AlB2-type yttrium diboride (space group P6/mmm), -3% uniaxial strain parallel to [11-20] by DFT (PBEsol) => minimum optical phonon frequency ω_min at the Γ point (imaginary modes negative) 355.0 1/cm
zirconium(IV) fluoride (space group P2/c) by SevenNet-l3i5+D3(BJ) (machine-learned potential) => E_f -3.66 eV atom⁻¹; vs experiment: ZrF4 (monoclinic, C2/c): formation enthalpy -1911.3 kJ/mol (298 K)
YHf2Ta (space group Pmm2), lattice fixed to that of YHf2V by optB88-vdW => calculated bandgap energy 0.00 eV
Hf3Co2Ge (space group Fd-3m) by DFT (PBE) => E_f -0.48 eV atom⁻¹
ordered In0.5Ga0.5N (space group P3m1) by PET-MAD-S 1.6 (machine-learned potential) => E_f -0.32 eV atom⁻¹
baddeleyite-type titanium(IV) oxide by DFT (r2SCAN) => atomic volume 9.7 Å³/atom; vs experiment: volume 8.68 Å³/atom (diffraction)
Cr3InN4 (space group Pm-3m) by SevenNet-l3i5 (machine-learned potential) (remark: not the ground state) => minimum optical phonon frequency ω_min at the Γ point (imaginary modes negative) -256.1 1/cm
GeC5Si2 (space group Cm), -2% uniaxial strain parallel to [100] by MACE-MPA-0 (machine-learned potential) => atomic volume 9.6 Å³/atom
ordered SnS0.5Se0.5 (space group R-3m) by DFT (PBEsol) => E_f -0.45 eV atom⁻¹
ordered Ga0.5Al0.5P0.75As0.25 (space group R3m) by DFT (PBE) => lattice parameter along the a axis 3.934 Å, c 38.55 Å, ρ 3.483 g/cm3, mean nearest-neighbour distance 2.396 Å
SrCd2As2 (space group P-3m1) by DFT (PBEsol) => minimum optical phonon frequency ω_min at the Γ point (imaginary modes negative) 61.71 1/cm
ordered Hf0.5Zr0.5NiSi2 (space group Pm), (001) plane strained biaxially by +3% by PET-OMat-S (machine-learned potential) => E_strain 16.16 meV/atom, average in-plane stress (tensile positive) 5.776 GPa
GeSiO4 (space group I41md), +1% uniaxial strain along [110] by DFT (PBEsol) => calculated minimum direct energy gap 2.982 eV
ZrSi2O6 (space group C2) by DFT (PBEsol) => directional harmonic mean hole mass ⟨1/mh*⟩⁻¹ 3.760 m₀
AlB5P6 (space group Cm), -1.6% uniaxial strain along [100] by DFT (PBE) => calculated minimum direct energy gap 1.330 eV
ilmenite-type NaNbO3 (space group R-3) by DFT (LDA) (remark: doubtful) => average electron effective mass 2.15 m₀
IrRu3O8 (space group Cmmm) by DFT (PBEsol) => atomic volume 10.4 Å³/atom
germanium(IV) oxide (space group P4_2/mnm), lattice fixed to that of TiO2 by MACE-MPA-0+D3(BJ) (machine-learned potential) => elastic stiffness c44 114.6 GPa, polycrystalline Poisson's ratio ν (Hill average) 0.173, aggregate compressional wave velocity VP 6.965 km s⁻¹, transverse acoustic velocity vT in polycrystalline form 4.380 km s⁻¹, Debye temperature from elastic wave velocities 656.0 K; vs experiment: unstrained GeO2 (P42/mnm): C44 161.5 GPa (single crystal, ultrasonics); unstrained GeO2 (rutile, P42/mnm): longitudinal speed of sound 8.56 km/s (293 K, Hill average of single-crystal elastic constants, ultrasonic pulse), transverse speed of sound 4.9 km/s (298 K), Debye temperature 773.3 K (293 K, from elastic constants, Hill average of single-crystal elastic constants, ultrasonic pulse); unstrained GeO2 (tetragonal, P42/mnm): Poisson's ratio 0.26
GeBi2Te4 (space group R3m), (0001) plane strained biaxially by +3% by HSEsol (remark: doubtful: the step to a band edge, which was taken from another method's bands, may not hold here) => calculated minimum direct energy gap 0.209 eV; vs experiment: unstrained GeBi2Te4 (R-3m): band gap 0.18 eV
Cd2ZnTe3 (space group P3m1) by DFT (LDA) => calculated minimum direct energy gap 0.375 eV
ordered Zn0.25Hg0.75S (space group Cm) by Stillinger-Weber (force field) => B0 68 GPa
NbMnFe4 (space group P6_3mc) by DFT (PBE) => total magnetic moment per atom 1.51 μB/atom
PrCr4In8 (space group I4/mmm) by DFT (PBE) => E_f 0.10 eV atom⁻¹
BiSbTe3, two-dimensional crystal by DFT (PBEsol) => lattice parameter along the a axis 4.281 Å, mean nearest-neighbour distance 3.033 Å, thickness excluding van der Waals radii 7.424 Å, smallest first-neighbour distance of bismuth 3.032 Å, distance from Bi to its farthest first-shell neighbor 3.219 Å
NiAs-type NiTe (space group P63/mmc), +1% biaxial strain in the (0001) plane, other dimensions held by DFT (PBEsol) => mean nearest-neighbour distance 2.620 Å, smallest first-neighbour distance of nickel 2.587 Å, distance from Ni to its farthest first-shell neighbor 2.653 Å
rock-salt calcium monotelluride (space group Fm-3m), -2% uniaxial strain parallel to [001] by PET-MAD-S 1.6 (machine-learned potential) => atomic volume 32.1 Å³/atom; vs experiment: unstrained CaTe (Fm-3m): volume 31.93 Å³/atom (diffraction)
Li4SbVO6 (space group C2) by MACE-MPA-0 (machine-learned potential) (remark: without LO-TO splitting) => maximum zone-center phonon frequency (no LO-TO splitting) 584 1/cm
ThSbTe (space group P4/nmm), +1% biaxial strain in the (100) plane by DFT (PBEsol) => atomic volume 29.2 Å³/atom
Ge11Si (space group Cm) by rev-vdW-DF2 => calculated bandgap energy 0.00 eV
RbCdF3 (space group Pm-3m), on the lattice of CsCdF3 by DFT (PBEsol) (remark: doubtful) => directional harmonic mean hole mass ⟨1/mh*⟩⁻¹ 0.943 m₀
SnCdO2 (space group P4mm) by rev-vdW-DF2 => E_f -1.08 eV atom⁻¹
ordered In0.5Al0.5P (space group R3m), (0001) plane strained biaxially by -1% by DFT (PBE) (remark: doubtful) => average electron effective mass 0.38 m₀